NaIrS$_2$ in #166 was studied in hybrid DFT (HSE06), where its computed min. direct gap equals 2.29 eV.
Within hybrid DFT (HSE06), half-Heusler NbRhSn is found to have a computed min. direct gap of 1.54 eV.
Gd3RuO7 in Cmc21 was studied in hybrid DFT (HSE06), where its computed min. direct gap equals 2.40 eV.
Within hybrid DFT (HSE06), Zn2InPN4 in Pmn21 is found to have a computed min. direct gap of 2.88 eV.
Within hybrid DFT (HSE06), BaCuScS$_3$ in #63 is found to have a computed min. direct gap of 2.00 eV and a computed energy gap including spin-orbit interaction of 1.76 eV. In experiments on BaCuScS3 (Cmcm), the optical gap is 2.06 eV (at an unstated temperature, by diffuse reflectance, on a powder) and the band gap is 2.06 eV (powder, diffuse reflection spectroscopy).
Sc$_2$TeSe$_2$ in #70 was studied in hybrid DFT (HSE06), where its computed min. direct gap equals 0.74 eV.
Within hybrid DFT (HSE06), InAl$_2$N$_3$ in #36 is found to have a computed min. direct gap of 3.55 eV, a mass per unit volume of 4.94 g/cm³ and an energy relative to the most stable decomposition products of 34 meV atom⁻¹.
ilmenite sodium metaantimonate in #148 was studied in hybrid DFT (HSE06), where its computed min. direct gap equals 4.93 eV. Experiment gives it a band gap of 3.6 eV (ilmenite).
Within hybrid DFT (HSE06), Na$_2$SnAs$_2$S$_6$ in #147 is found to have a computed min. direct gap of 2.21 eV.
Within hybrid DFT (HSE06), BaSrAl$_4$O$_8$ in #44 is found to have a computed min. direct gap of 6.44 eV.
CaAl$_{12}$Si$_4$O$_{27}$ in #147 was studied in hybrid DFT (HSE06), where its computed min. direct gap equals 7.69 eV.
Within hybrid DFT (HSE06), K$_2$SnAs$_2$S$_6$ in #147 is found to have a computed min. direct gap of 2.24 eV.